ordered Cd0.5Zn0.5O (space group Cm), -1.5% biaxial strain in the (001) plane
functional: PBE
remark: doubtful: the gap is so narrow that the bands may be crossed or inverted
calculated electronic band gap: 0.1 eV

SnSb2Te4, 2D sheet, +0.8% biaxial strain in its plane
functional: r2SCAN
calculated electronic band gap: 0.8 eV

ordered WS1.5Se0.5 (space group P-3m1), -1.2% biaxial strain in the (0001) plane
functional: PBE0@PBE
calculated electronic band gap: 1.8 eV

Hf3SiO8 (space group Immm), -2.25% biaxial strain in the (100) plane
functional: r2SCAN
calculated electronic band gap: 3.4 eV

YbMg2Bi2 (space group P-3m1)
functional: PBE
remark: doubtful; 4f levels left out
calculated electronic band gap: 0.4 eV
measured: band gap 0.2 eV (powder, thermal gap from Arrhenius fit of intrinsic resistivity)

Li2HfWO6 (space group C2), +0.8% uniaxial strain along [001]
functional: HSE06@PBE
calculated electronic band gap: 5.3 eV

CdInAlSe4, 2D sheet, on the lattice of CdInAlS4
functional: HSE06@PBE
calculated electronic band gap: 1.3 eV

ReRu (space group Pm-3m)
functional: r2SCAN
calculated electronic band gap: 0.0 eV

double perovskite cesium sodium yttrium chloride
functional: HSE06@PBE
calculated electronic band gap: 6.7 eV

Ge6SSe2Te3 (space group C2), -1% biaxial strain in the (001) plane
functional: PBE
remark: doubtful: the gap is so narrow that the bands may be crossed or inverted
calculated electronic band gap: 0.1 eV

cuprite-type silver(I) oxide
functional: HSE06
calculated electronic band gap: 1.2 eV
measured: band gap 1.2 eV (300 K)

Pb2ScBiO6 (space group P4/mmm)
functional: WC
calculated electronic band gap: 0.0 eV